DFT results

hybrid DFT (HSE06) predicts that Sc3LiAl2 (space group P4/mmm) (remark: without LO-TO splitting) has a maximum zone-center phonon frequency (no LO-TO splitting) of 349 1/cm.
DFT (r2SCAN) gives AlSb (sheared by +2.25% between the [110] and [001] axes) (remark: without LO-TO splitting) a maximum zone-center phonon frequency (no LO-TO splitting) of 317 1/cm. In the lab, unstrained AlSb (F-43m) shows a highest zone-centre phonon of 319 cm⁻¹ (infrared reststrahlen reflectivity).
EAM (force field) gives TiPtAuAg (space group I4̄m2) (remark: without LO-TO splitting) a maximum zone-center phonon frequency (no LO-TO splitting) of 228 1/cm.
PET-MAD-S 1.6+D3(BJ) (machine-learned potential) gives CdIn₂GeN₄ (space group I4̄2m) (remark: without LO-TO splitting) a maximum zone-center phonon frequency (no LO-TO splitting) of 697 1/cm.
MACE-MPA-0 (machine-learned potential) predicts that Ag2TiSe3 (space group Imm2) (remark: without LO-TO splitting) has a maximum zone-center phonon frequency (no LO-TO splitting) of 294 1/cm.
DFT-PBEsol predicts that CaSc₂Cu₃ (space group P4/mmm) (remark: without LO-TO splitting) has a maximum zone-center phonon frequency (no LO-TO splitting) of 231 1/cm.
DFT (r2SCAN) predicts that CaPbHf2O6 (space group Imm2) (+3% biaxial strain in the (100) plane) (remark: without LO-TO splitting) has a maximum zone-center phonon frequency (no LO-TO splitting) of 776 1/cm.
DFT (LDA) gives AuCa (space group Cmcm) (remark: without LO-TO splitting) a maximum zone-center phonon frequency (no LO-TO splitting) of 205 1/cm.
DFT-PBEsol predicts that Ga₄GeO₄ (space group I4̄) (remark: without LO-TO splitting) has a maximum zone-center phonon frequency (no LO-TO splitting) of 535 1/cm.
hybrid DFT (HSE06) gives ScHgGaAl (space group Pmmm) (remark: without LO-TO splitting) a maximum zone-center phonon frequency (no LO-TO splitting) of 283 1/cm.
DFT (r2SCAN) gives Ca₂SnF₈ (space group C2/m) (using the Sr₂SnF₈ cell parameters) (remark: without LO-TO splitting) a maximum zone-center phonon frequency (no LO-TO splitting) of 563 1/cm.
MACE-MPA-0 (machine-learned potential) gives Ti₃TaC (space group Pm3̄m) (remark: without LO-TO splitting) a maximum zone-center phonon frequency (no LO-TO splitting) of 459 1/cm.
DFT-PBEsol gives Sc₂Ni₂Ge (space group Immm) (remark: without LO-TO splitting) a maximum zone-center phonon frequency (no LO-TO splitting) of 279 1/cm.
DFT (r2SCAN) predicts that In₂Sn (space group C2/m) (remark: without LO-TO splitting) has a maximum zone-center phonon frequency (no LO-TO splitting) of 109 1/cm.
r2SCAN+D3(BJ) gives Mg₅OTe₄ (space group I4̄m2) (remark: without LO-TO splitting) a maximum zone-center phonon frequency (no LO-TO splitting) of 396 1/cm.
DFT-PBEsol predicts that InGaSb2 (space group P3m1) (remark: without LO-TO splitting) has a maximum zone-center phonon frequency (no LO-TO splitting) of 209 1/cm.
DFT (r2SCAN) predicts that zinc-blende GaSb (space group F-43m) (-2% biaxial strain in the (001) plane) (remark: without LO-TO splitting) has a maximum zone-center phonon frequency (no LO-TO splitting) of 230 1/cm. In experiments on GaSb (F-43m), the highest zone-centre phonon is 226 cm⁻¹ (by Raman scattering, on a bulk sample).
DFT (r2SCAN) gives Ti₂PdAl₃ (space group R3̄m) (remark: without LO-TO splitting) a maximum zone-center phonon frequency (no LO-TO splitting) of 517 1/cm.
HISS gives PtRh (space group P6̄m2) (remark: without LO-TO splitting) a maximum zone-center phonon frequency (no LO-TO splitting) of 207 1/cm.
DFT (r2SCAN) gives GdScO₃ (space group Pnma) (under uniaxial strain of +3% in the [100] direction) (remark: without LO-TO splitting) a maximum zone-center phonon frequency (no LO-TO splitting) of 649 1/cm. Measurements on unstrained GdScO3 (Pnma) find a highest zone-centre phonon of 669 cm⁻¹ (single crystal, polarized Raman scattering at room temperature).
DFT (r2SCAN) gives SrCaZnS3 (space group C2/c) (remark: without LO-TO splitting) a maximum zone-center phonon frequency (no LO-TO splitting) of 304 1/cm.
hybrid DFT (HSE06) gives ScPdGa (space group P-6m2) (remark: without LO-TO splitting) a maximum zone-center phonon frequency (no LO-TO splitting) of 228 1/cm.
hybrid DFT (HSE06) gives PdNi2Ge4 (space group R-3m) (+4.5% biaxial strain in the (0001) plane) (remark: without LO-TO splitting) a maximum zone-center phonon frequency (no LO-TO splitting) of 271 1/cm.
DFT (r2SCAN) gives MgSn₂WO₆ (space group R3) (remark: doubtful; without LO-TO splitting) a maximum zone-center phonon frequency (no LO-TO splitting) of 819 1/cm.